| Crystal | Symmetry | Case | expt. | Theory | Remark | Theoretical band gap [eV] |
|---|---|---|---|---|---|---|
| Ru-Ni-Cu compound RuNiCu2 | #123 | 6 GPa | - | vdW-DF | - | 0.00 |
| InGa3Al2P2As4 | #1 | uniaxially strained by +1% along [100] | - | HSE06@PBE | - | 1.77 |
| MoS2 (molybdenum sulfide) | - | atomically thin sheet, in-plane uniaxial ε = +1.5%, ⊥ shortest lattice translation, other dimensions kept constant | - | hybrid DFT (HSE06) | - | 1.99 |
| NaInBr4 (sodium indium bromide) | #166 | - | - | DFT (PBE) | - | 0.63 |
| Re3P (rhenium phosphide) | #121 | - | - | DFT (PBEsol) | - | 0.00 |
| TaNb2C3 (tantalum niobium carbide) | #155 | - | - | DFT (PBE) | - | 0.00 |
| ZnSnO2 (zinc tin oxide) | #11 | - | - | DFT (PBE) | - | 0.90 |
| WMoN2 (tungsten molybdenum nitride) | #156 | - | - | DFT (PBEsol) | - | 0.00 |
| tetragonal YOCl | P4/nmm | -1.5% biaxial strain in the (001) plane | - | HSE06@PBE | - | 6.47 |
| willemite-II Si3N4 | - | strained +2.25% in shear between [001] and [110] | unstrained Si3N4 (amorphous): band gap = 5.0 eV (stoichiometric) | DFT (PBE) | - | 3.91 |
| CdHgZn2S4 | P3m1 | +1% biaxial strain in the (0001) plane | - | HSE06@PBE | - | 1.63 |
| zinc-blende BP | F-43m | - | band gap = 2.2 eV (powder, optical spectroscopy) | GW (G0W0 from PBE) | - | 1.97 |
| Ba2BiSbO6 | #148 | -0.8% (10-10) biaxial strain | - | HSE06@PBE | - | 2.92 |
| fluorite-type Al2Cu | - | -1% (001) biaxial strain | unstrained Al2Cu (Al2Cu type, I4/mcm): band gap = 0 eV (a metal, no gap) | DFT (PBEsol) | - | 0.00 |
| Pb2HfSnO6 (lead hafnium tin oxide) | #25 | - | - | SCAN | - | 2.74 |
| AlB3N4 | P-43m | - | - | HSE06@PBE | - | 5.00 |
| KLiNb2O6 (potassium lithium niobium oxide) | #5 | +1.6% (001) biaxial strain | - | DFT (r2SCAN) | - | 3.79 |
| BiSbTe3 | #160 | - | - | MS2 | doubtful: the gap is so narrow that the bands may be crossed or inverted | 0.08 |
| NaYZr2O6 | Amm2 | - | - | DFT (PBE) | - | 3.44 |
| Au3Ni3Sn2 | P-6m2 | - | - | DFT (PBE) | - | 0.00 |
| MgZn2O3 | Cmc21 | +1.6% uniaxial strain along [010] | MgZn2O3 (alloy, P63mc): band gap = 3.99 eV (film, optical transmission) | DFT-LDA | - | 1.27 |
| Pd-Ni-Au-Sn compound PdNiAu2Sn4 | #164 | -1.2% (0001) biaxial strain | - | DFT (PBEsol) | - | 0.00 |
| SrPbZrTiO6 | #25 | uniaxially strained by +3% along [001] | - | GW (G0W0 from PBE) | - | 4.24 |
| WMo3Se5Te3 | #156 | 8 GPa | - | HSE06@PBE | - | 0.58 |
| PtPd3Ni2Si3 (platinum palladium nickel silicide) | #38 | uniaxially strained by +2% along [100] | - | DFT (PBEsol) | - | 0.00 |
| BaPbTi2O6 (barium lead titanium oxide) | #99 | - | - | revPBE | - | 1.67 |
| TiSiO4 | #65 | - | - | DFT (r2SCAN) | - | 1.49 |
| AlB5N6 | #156 | uniaxially strained by +2% along [1-100] | - | DFT (PBE) | - | 3.40 |
| CdHgSTe | #160 | 1.5 GPa | - | HSE03 | - | 0.00 |
| In2GaAl2P5 (indium gallium aluminum phosphide) | #160 | - | - | hybrid DFT (HSE06) | - | 2.02 |
| HfZr3O8 (hafnium zirconium oxide) | #121 | - | - | DFT (PBEsol) | - | 4.03 |
| tetragonal BaTiO3 | #99 | uniaxially strained by -1.5% along [001] | unstrained BaTiO3 (perovskite, P4mm): band gap = 3.3 eV (approximate) | GW (G0W0 from LDA) | - | 3.36 |